DFT results

orthorhombic ordered Si$_{0.5}$Ge$_{0.5}$O$_{2}$ (C222$_{1}$) by LAK -> volume 14.3 Å3/atom
A15 Nb$_{3}$Al (Pm$\bar{3}$n) by LDA -> volume 16.9 Å3/atom
tetragonal BaSr$_{5}$GaBiO$_{2}$ (P4/mmm) by r2SCAN+rVV10 -> volume 27.4 Å3/atom
orthorhombic ordered Sn$_{0.5}$Ge$_{0.5}$O$_{2}$ (Cmmm) by PBEsol -> volume 10.8 Å3/atom
A-type Lu$_{2}$O$_{3}$ by PBEsol -> volume 12.5 Å3/atom; vs measured: Lu2O3 (I213): volume 13.94 Å³/atom (diffraction)
tetragonal Ag$_{2}$PdH$_{2}$ (I4/mmm) by PBE (remark: doubtful: it relaxed to a cell whose proportions differ from the given one's by over 8%) -> volume 11.8 Å3/atom
CaRh2O4 (Fd-3m) by PBE -> volume 12.8 Å3/atom; vs measured: CaRh2O4 (Pnma): volume 10.48 Å³/atom (diffraction)
triclinic Rb$_{3}$Ag$_{2}$AuC$_{6}$N$_{6}$ (P$\bar{1}$) by PBE -> volume 27.5 Å3/atom
BaCd2Sb2 (P-3m1) by PET-OMAD-S (machine-learned potential) -> volume 31.4 Å3/atom
BiSbS3 (C2/m) by r2SCAN+D3(BJ) -> volume 25.8 Å3/atom
MnP-type IrSi (Pnma) by PBEsol -> volume 14.0 Å3/atom; vs measured: volume 13.99 Å³/atom (diffraction)
orthorhombic ordered Ga$_{0.5}$Al$_{0.5}$As (Pmc2$_{1}$) by LDA -> volume 22.3 Å3/atom
trigonal Fe$_{2}$NiAl$_{3}$ (P$\bar{3}$m1) by PET-OMat-S (machine-learned potential) -> volume 11.8 Å3/atom
monoclinic ordered Rb$_{0.5}$K$_{0.5}$Al$_{0.75}$Ga$_{0.25}$H$_{4}$ (C2/m) by PBEsol -> volume 11.8 Å3/atom
In3Te4 (R-3m) by PBE+D3(BJ) -> volume 30.1 Å3/atom
PdNiSi2 (Pmc21) by PET-OMat-S (machine-learned potential) -> volume 13.5 Å3/atom